First-principles data

## LiNaKP in R3m, No. 160
PET-OMat-S (machine-learned potential) results
C44: 5.85 GPa
Poisson's ratio from the Hill-averaged bulk and shear moduli: 0.240
vL (polycrystal): 4.490 km/s
shear sound speed (polycrystalline): 2.626 km/s
θD from elastic constants: 289.8 K

## GaAlLi2I8 in C2, No. 5, +0.75% uniaxial deformation along [001]
MVS results
calculated Eg^dir: 3.735 eV

## TiZrAs2 in P63mc, No. 186
SevenNet-l3i5 (machine-learned potential) results
incompressibility: 109 GPa

## GaAlCa3As4 in C2, No. 5
r2SCAN results
mass per unit volume: 3.935 g/cm³
mean distance to the closest neighbouring atom: 2.609 Å
length of lattice vector a: 12.99 Å
b: 10.13 Å
cell length c: 6.632 Å
lattice angle β of the conventional cell: 91.11 deg

## ZrAgRbF6 in P312, No. 149
PET-MAD-S 1.6 (machine-learned potential) results
average volume per atom: 20.2 Å³/atom

## W5Ru in Cmmm
PET-OMat-S (machine-learned potential) results
remark: without LO-TO splitting
ω_max(Γ): 201 cm^-1

## spinel Sc2MgSe4 in Fd-3m, No. 227
LDA results
average volume per atom: 24.0 Å³/atom

## Ag2PtNiO4 in P2/m, No. 10, -3% uniaxial deformation along [010]
r2SCAN results
strain energy Es: 8.282 meV per atom
σ (uniaxial, tension positive): -7.002 GPa

## Mn3VGe2C2 in P3m1, No. 156
optPBE-vdW results
average volume per atom: 11.5 Å³/atom

## Ni2PtFe in F222, No. 22
r2SCAN results
length of lattice vector a: 5.186 Å
b: 5.187 Å
cell length c: 7.285 Å
mass per unit volume: 12.48 g/cm³
mean distance to the closest neighbouring atom: 2.584 Å
mean Fe–neighbor distance (12 nearest neighbors): 2.587 Å

## Pd4La2CaSrAs4 in C2/m, No. 12
r2SCAN+SOC results
DOS within ~0.4 eV of EF: 0.310 states/eV per atom

## NbZrHfN2 in R3m, No. 160
PBEsol results
basal-plane ρλ: 18.29 10⁻¹⁶ Ω m²
ρλ along the c-axis: 8.273 10⁻¹⁶ Ω m²
Poisson's ratio from the Hill-averaged bulk and shear moduli: 0.266
vL (polycrystal): 6.526 km/s
shear sound speed (polycrystalline): 3.688 km/s
θD from elastic constants: 516.0 K

## Hg5SeTe4 in I-4m2, No. 119
PBEsol results
remark: doubtful: two programs disagree under PBEsol
κl,avg (300 K): 0.817 W/m·K
κL perpendicular to c at 300 K: 0.862 W/m·K
mean phonon thermal conductivity κph at 300 K, excluding phonon-isotope scattering: 0.819 W/m·K
experimental value: HgTe0.8Se0.2 (alloy, zincblende, F-43m): thermal conductivity = 0.66 W/(m K) (polycrystal, 293 K, lattice part)

## anatase TiO2 in I41/amd, No. 141
Buckingham (force field) results
average volume per atom: 11.3 Å³/atom
experimental value: volume = 11.36 Å³/atom (diffraction)

## KAuC2 in P42/mmc, +2.4% biaxial strain in the (001) plane
PBEsol results
remark: without LO-TO splitting
ω_max(Γ): 1923 cm^-1
experimental value: unstrained KAuC2 (P4/mmm): highest zone-centre phonon = 1997 cm⁻¹ (powder, Raman)

## Sn2SiGe3 in Imm2, No. 44
SevenNet-l3i5 (machine-learned potential) results
Hill-averaged shear modulus GH: 18.82 GPa
modulus of elasticity (Hill average): 50.95 GPa
Poisson's ratio from the Hill-averaged bulk and shear moduli: 0.354
Vickers hardness predicted by an empirical model: 2.841 GPa
vL (polycrystal): 4.077 km/s
shear sound speed (polycrystalline): 1.939 km/s

## Zr3VO in Pm-3m
HSE06 results
DOS within ~0.2 eV of EF: 0.550 states/eV per atom
Hill-averaged shear modulus GH: 85.70 GPa
modulus of elasticity (Hill average): 217.5 GPa
C11: 247.2 GPa
C12: 111.6 GPa
C44: 100.2 GPa

## Ir2NiSi6 in P-3m1
mBEEF results
DOS within ~0.2 eV of EF: 0.225 states/eV per atom

## HgCdSSe in R3m, No. 160
r2SCANh results
calculated Eg^dir: 0.616 eV

## Sn13C in I-4m2
vdW-DF2 results
E_f: 0.25 eV atom⁻¹

## InY2 in P63/mmc, No. 194, ε = +2.4% along [1-100], all other strain components zero
r2SCAN results
calculated energy band gap: 0.00 eV

## rock-salt SrO, -0.8% uniaxial deformation along [111]
rev-vdW-DF2 results
strain energy Es: 0.484 meV per atom
σ (uniaxial, tension positive): -1.095 GPa

## Pt5In in P-62m, +1.6% biaxial strain in the (0001) plane
HSE06 results
DOS within ~0.2 eV of EF: 0.788 states/eV per atom
strain energy Es: 3.900 meV per atom
mean in-plane stress (negative in compression): 1.823 GPa

## PtLi2K2O4 in C2/m, No. 12
PBEsol results
Hill-averaged shear modulus GH: 40.24 GPa
modulus of elasticity (Hill average): 102.9 GPa
Poisson's ratio from the Hill-averaged bulk and shear moduli: 0.279
vL (polycrystal): 4.919 km/s
shear sound speed (polycrystalline): 2.723 km/s